With LMBJ, we obtain for orthorhombic CaN₆ (Fddd, #70) (-2.4% biaxial strain parallel to (100)) a theoretical band gap of 4.63 eV.
With GGA-PBEsol, we obtain for monoclinic CoNbTa₂Zr₂ (C2/m, #12) (+2% uniaxial strain parallel to [001]) a density of states within about 0.2 eV of the Fermi level of 0.795 states/eV per atom, an energy relative to the unstrained cell of 3.592 meV/atom and a uniaxial stress, positive in tension of 3.153 GPa.
Calculations on TiCo6Ge6 (P6/mmm) (-1.5% uniaxial strain along [0001]) with vdW-DF yield a volume of 13.8 Å³/atom.
Calculations on rhombohedral H₄SrTi (R3̄m, #166) with r2SCAN+SOC yield a formation energy of -0.38 eV/atom.
With GGA-PBEsol, we obtain for tetragonal AlAuMg₂Te₄ (I4̄2m, #121) an elastic Debye temperature of 176.9 K.
With r²SCAN, we obtain for Cd2ZnSSe2 (Cmc21) (-1.2% uniaxial strain along [100]) a volume of 25.3 Å³/atom.
Calculations on cubic CoGeHfLi (F4̄3m, #216) with MACE-MPA-0 (machine-learned potential) yield a lowest optical phonon at the zone centre (negative if imaginary) of 184.0 cm⁻¹.
With GGA-PBEsol, we obtain for TaNi7 (C2/m) a density of states within about 0.2 eV of the Fermi level of 1.317 states/eV per atom, a spin polarisation near the Fermi level of -10.35 % and a largest spin moment on one atom of 0.111 μB.
Calculations on orthorhombic BaClSe (Immm, #71) with GGA-PBEsol yield a volume of 32.6 Å³/atom.
Calculations on UCr4C4 (I4/m) with GGA-PBEsol yield a bulk modulus of 249 GPa.
Calculations on Ga3AlN3P (R3m) (-0.5% biaxial strain in the (0001) plane) with evGW@r2SCAN yield a theoretical band gap of 1.13 eV.
Calculations on monoclinic KO₃Ru (P2₁/m, #11) with SevenNet-0 (machine-learned potential) yield a bulk modulus of 50 GPa.
Calculations on tetragonal Ag₂AlGaSe₄ (I4̄, #82) (-0.8% biaxial strain parallel to (001)) with GGA-PBEsol yield a volume of 24.1 Å³/atom.
Calculations on HfTa2C (Cmmm) (+3% uniaxial strain along [100], other dimensions held) with SG4 yield a density of states within about 0.2 eV of the Fermi level of 0.529 states/eV per atom, a mean Fermi velocity of 4.095 10⁵ m/s, an energy relative to the unstrained cell of 15.44 meV/atom and a uniaxial stress, positive in tension of 10.13 GPa.
Calculations on hexagonal SeSnTeZn (P6₃mc, #186) with LDA yield a theoretical smallest direct gap of 0.519 eV.
With HSE06+BSE, we obtain for orthorhombic La₄O₈Pt (Cmmm, #65) (1.5 GPa) (remark: doubtful) a binding energy of the lowest direct exciton of 1.200 eV.
Calculations on monoclinic Cu₄Pb₂SSeTe₄ (Cm, #8) with PET-OMAD-S (machine-learned potential) yield a formation energy of -0.09 eV/atom.
With PET-OMat-S (machine-learned potential), we obtain for tetragonal Cr₅In₂Ti (P4̄m2, #115) a bulk modulus of 105 GPa.
Calculations on monoclinic AlAs₂In₆P₅ (Cm, #8) with r²SCAN yield an electron effective mass of 0.08 m_e.
With HSE, we obtain for orthorhombic HfMoO₈TiZr (P222, #16) (-0.8% uniaxial strain parallel to [010]) a magnetic moment of 0.17 μB/atom.
Measurements on GeSe (Pnma) find a band gap of 1.13 eV (single crystal, room-temperature absorption). With TM, we obtain for cubic GeSe a theoretical band gap of 0.00 eV.
Calculations on orthorhombic Ca₃N₃Nb (Cmcm, #63) with TASK yield an electron effective mass of 0.41 m_e.
With GW (G0W0@HSE06), we obtain for monoclinic Cs₂HKO₈Se₂ (C2/m, #12) a theoretical band gap of 7.92 eV.
With r²SCAN, we obtain for Ni2Pt2Al5Si3 (Fmm2) a lattice constant a of 7.894 Å, a lattice constant b of 7.920 Å, a lattice constant c of 11.66 Å, a density of 6.619 g/cm³ and a mean distance to the nearest neighbour of 2.400 Å.